DFT results

* Sc2SnSe2S2 in Cm: HSE06 volume 25.0 Å³ per atom
* PdZnSrGe2 in I-4m2: BLYP volume 21.9 Å³ per atom
* SnSc2MgN4 in I-42m: HSE12s volume 14.1 Å³ per atom
* TaNi3 in Pm-3n: rev-vdW-DF2 volume 12.4 Å³ per atom [lab value: TaNi3 (Pmmn): volume 12.22 Å³/atom (diffraction)]
* Cd5SSe3Te in R3m: WC volume 28.8 Å³ per atom
* YPt2Ag3 in Imm2: HSE06 volume 18.6 Å³ per atom
* Pt3K2Se4 in Fmmm: HSE06 volume 27.0 Å³ per atom
* MoWZn2N4 in P-6m2: PBEsol volume 9.7 Å³ per atom
* ordered Sn0.625Si0.375 in Cm: r2SCAN+rVV10 volume 28.8 Å³ per atom
* GeSiO4 in Cmmm: WC volume 8.7 Å³ per atom
* GaInNa2Se4 in I-4, at 1.5 GPa: HSE06 volume 27.2 Å³ per atom
* ScBiSb2S6 in R3m: HSE06+D3(BJ) volume 22.8 Å³ per atom
* In4AsPBi2 in I-4: PET-MAD-S 1.6 (machine-learned potential) volume 32.1 Å³ per atom
* LuFCl2 in C2/c, at 4 GPa: BLYP+D3 volume 18.9 Å³ per atom
* ScTaAl4 in F-43m: HSE06 volume 16.6 Å³ per atom
* Co5Al4Ge in P4/mmm, +1% uniaxial strain along [001]: BEEF-vdW volume 11.8 Å³ per atom